DFT results

Tl$_2$HSBr (space group #99) by DFT-LDA => mean atomic volume 23 A^3/atom
Sr$_2$CuPdAl$_6$ (space group #38) by SCAN+rVV10 => heat of formation -0.5 eV atom⁻¹
alpha-lead(IV) oxide, +1.2% shear, axes [001] and [100] by GGA-PBEsol => strain energy per atom 0.299 meV atom⁻¹, τ 0.581 GPa
ordered Si$_{0.1}$Ge$_{0.9}$ (space group #119), -1.6% uniaxial strain parallel to [110] by DFT-LDA => strain energy per atom 1.862 meV atom⁻¹, axial stress under uniaxial loading (tensile positive) -1.709 GPa
GaAl$_2$Bi$_3$ (space group #44) by GGA-PBEsol => lowest zone-center optical phonon frequency (negative if imaginary) 37.43 cm-1, orientation-averaged phonon thermal conductivity at 300 K 13.26 W/mK, mean κ$_{lat}$ of the monoisotopic crystal at T = 300 K 13.29 W/mK
Sc$_2$CdO$_4$ (space group #160) by AM05+U => CBM effective mass 0.46 m_e
indium orthoniobate (InNbO$_4$) (space group #13) by r2SCAN meta-GGA => mean atomic volume 12 A^3/atom; vs lab value: volume 11.96 Å³/atom (diffraction)
BaGeO3 (space group R-3), +0.5% biaxial strain in the (11-20) plane by r2SCAN meta-GGA (remark: without LO-TO splitting) => maximum zone-center phonon frequency (no LO-TO splitting) 692 cm-1